First-principles data

Ti₃Pd₄ [I4/mmm, tetragonal]; r2SCAN, harmonic; min. optical phonon freq. at Γ (DFT-r2SCAN, neg. if imag.): 79 cm⁻¹; highest zone-centre mode frequency from r²SCAN, neglecting LO–TO splitting: 256 cm⁻¹; lowest phonon frequency at cell-doubling wave vectors from r2SCAN (negative values denote imaginary modes): 22 cm⁻¹; frequency of the most unstable phonon mode from r2SCAN (negative, or 0 if all modes are stable): 0 cm⁻¹; highest lattice vibrational frequency from the r2SCAN meta-GGA: 287 cm⁻¹; phonon DOS centroid (r2SCAN): 155 cm⁻¹
chalcopyrite MgSiN₂; r2SCAN, harmonic; min. optical phonon freq. at Γ (DFT-r2SCAN, neg. if imag.): 302 cm⁻¹; highest zone-centre mode frequency from r²SCAN, neglecting LO–TO splitting: 887 cm⁻¹; lowest phonon frequency at cell-doubling wave vectors from r2SCAN (negative values denote imaginary modes): 176 cm⁻¹; frequency of the most unstable phonon mode from r2SCAN (negative, or 0 if all modes are stable): 0 cm⁻¹; highest lattice vibrational frequency from the r2SCAN meta-GGA: 1014 cm⁻¹; phonon DOS centroid (r2SCAN): 530 cm⁻¹; vs observed: MgSiN2 (wurtzite-derived orthorhombic, Pna21): highest zone-centre phonon 1026 cm⁻¹ (powder, Raman)
c-ZrO₂; r2SCAN, harmonic; min. optical phonon freq. at Γ (DFT-r2SCAN, neg. if imag.): 243 cm⁻¹; highest zone-centre mode frequency from r²SCAN, neglecting LO–TO splitting: 574 cm⁻¹; lowest phonon frequency at cell-doubling wave vectors from r2SCAN (negative values denote imaginary modes): -217 cm⁻¹; frequency of the most unstable phonon mode from r2SCAN (negative, or 0 if all modes are stable): -217 cm⁻¹; highest lattice vibrational frequency from the r2SCAN meta-GGA: 691 cm⁻¹; vs observed: ZrO2 (monoclinic, P21/c): highest zone-centre phonon 753 cm⁻¹ (powder, Raman spectroscopy)
Sc₂TiPt₃ [P4/mmm, tetragonal]; r2SCAN, harmonic; min. optical phonon freq. at Γ (DFT-r2SCAN, neg. if imag.): 45 cm⁻¹; highest zone-centre mode frequency from r²SCAN, neglecting LO–TO splitting: 259 cm⁻¹; lowest phonon frequency at cell-doubling wave vectors from r2SCAN (negative values denote imaginary modes): -57 cm⁻¹; frequency of the most unstable phonon mode from r2SCAN (negative, or 0 if all modes are stable): -57 cm⁻¹; highest lattice vibrational frequency from the r2SCAN meta-GGA: 308 cm⁻¹
ScB3O6 [C2]; r2SCAN, harmonic; min. optical phonon freq. at Γ (DFT-r2SCAN, neg. if imag.): 154 cm⁻¹; highest zone-centre mode frequency from r²SCAN, neglecting LO–TO splitting: 1525 cm⁻¹; lowest phonon frequency at cell-doubling wave vectors from r2SCAN (negative values denote imaginary modes): -32 cm⁻¹; frequency of the most unstable phonon mode from r2SCAN (negative, or 0 if all modes are stable): -32 cm⁻¹; highest lattice vibrational frequency from the r2SCAN meta-GGA: 1580 cm⁻¹
ordered Cd₀.₉₃₇₅Zn₀.₀₆₂₅O [Im3̄m, cubic], element: Zn; r2SCAN, harmonic; min. optical phonon freq. at Γ (DFT-r2SCAN, neg. if imag.): 94 cm⁻¹; highest zone-centre mode frequency from r²SCAN, neglecting LO–TO splitting: 448 cm⁻¹; lowest phonon frequency at cell-doubling wave vectors from r2SCAN (negative values denote imaginary modes): 61 cm⁻¹; frequency of the most unstable phonon mode from r2SCAN (negative, or 0 if all modes are stable): 0 cm⁻¹; highest lattice vibrational frequency from the r2SCAN meta-GGA: 484 cm⁻¹; phonon DOS centroid (r2SCAN): 229 cm⁻¹
NaV₃O₇ [C2, monoclinic], element: Na; r2SCAN, harmonic; min. optical phonon freq. at Γ (DFT-r2SCAN, neg. if imag.): -12 cm⁻¹; highest zone-centre mode frequency from r²SCAN, neglecting LO–TO splitting: 854 cm⁻¹; lowest phonon frequency at cell-doubling wave vectors from r2SCAN (negative values denote imaginary modes): -244 cm⁻¹; frequency of the most unstable phonon mode from r2SCAN (negative, or 0 if all modes are stable): -244 cm⁻¹; highest lattice vibrational frequency from the r2SCAN meta-GGA: 909 cm⁻¹
MoTeSe [Pnma, orthorhombic]; r2SCAN+rVV10, harmonic; min. optical phonon freq. at Γ (DFT-r2SCAN, neg. if imag.): 22 cm⁻¹; highest zone-centre mode frequency from r²SCAN, neglecting LO–TO splitting: 325 cm⁻¹; lowest phonon frequency at cell-doubling wave vectors from r2SCAN (negative values denote imaginary modes): 15 cm⁻¹; frequency of the most unstable phonon mode from r2SCAN (negative, or 0 if all modes are stable): 0 cm⁻¹; highest lattice vibrational frequency from the r2SCAN meta-GGA: 325 cm⁻¹; phonon DOS centroid (r2SCAN): 180 cm⁻¹
Pb₈Ti₇VO₂₄ [Pm3̄m, cubic]; harmonic phonons (r2SCAN, with PBEsol+U's Born charges); min. optical phonon freq. at Γ (DFT-r2SCAN, neg. if imag.): -221 cm⁻¹; highest zone-centre mode frequency from r²SCAN, neglecting LO–TO splitting: 805 cm⁻¹; lowest phonon frequency at cell-doubling wave vectors from r2SCAN (negative values denote imaginary modes): -209 cm⁻¹; frequency of the most unstable phonon mode from r2SCAN (negative, or 0 if all modes are stable): -221 cm⁻¹; highest lattice vibrational frequency from the r2SCAN meta-GGA: 805 cm⁻¹
InSbSe [Pnma, orthorhombic]; r2SCAN+rVV10, harmonic; min. optical phonon freq. at Γ (DFT-r2SCAN, neg. if imag.): 28 cm⁻¹; highest zone-centre mode frequency from r²SCAN, neglecting LO–TO splitting: 220 cm⁻¹; lowest phonon frequency at cell-doubling wave vectors from r2SCAN (negative values denote imaginary modes): 17 cm⁻¹; frequency of the most unstable phonon mode from r2SCAN (negative, or 0 if all modes are stable): 0 cm⁻¹; highest lattice vibrational frequency from the r2SCAN meta-GGA: 220 cm⁻¹; phonon DOS centroid (r2SCAN): 121 cm⁻¹
CdAlSbTe [R3m, rhombohedral]; r2SCAN+rVV10, harmonic; min. optical phonon freq. at Γ (DFT-r2SCAN, neg. if imag.): 37 cm⁻¹; highest zone-centre mode frequency from r²SCAN, neglecting LO–TO splitting: 305 cm⁻¹; lowest phonon frequency at cell-doubling wave vectors from r2SCAN (negative values denote imaginary modes): 28 cm⁻¹; frequency of the most unstable phonon mode from r2SCAN (negative, or 0 if all modes are stable): 0 cm⁻¹; highest lattice vibrational frequency from the r2SCAN meta-GGA: 322 cm⁻¹; phonon DOS centroid (r2SCAN): 149 cm⁻¹
CoGa₆Ge₂ [P6̄2m, hexagonal]; r2SCAN, harmonic; min. optical phonon freq. at Γ (DFT-r2SCAN, neg. if imag.): 16 cm⁻¹; highest zone-centre mode frequency from r²SCAN, neglecting LO–TO splitting: 239 cm⁻¹; lowest phonon frequency at cell-doubling wave vectors from r2SCAN (negative values denote imaginary modes): -14 cm⁻¹; frequency of the most unstable phonon mode from r2SCAN (negative, or 0 if all modes are stable): -14 cm⁻¹; highest lattice vibrational frequency from the r2SCAN meta-GGA: 248 cm⁻¹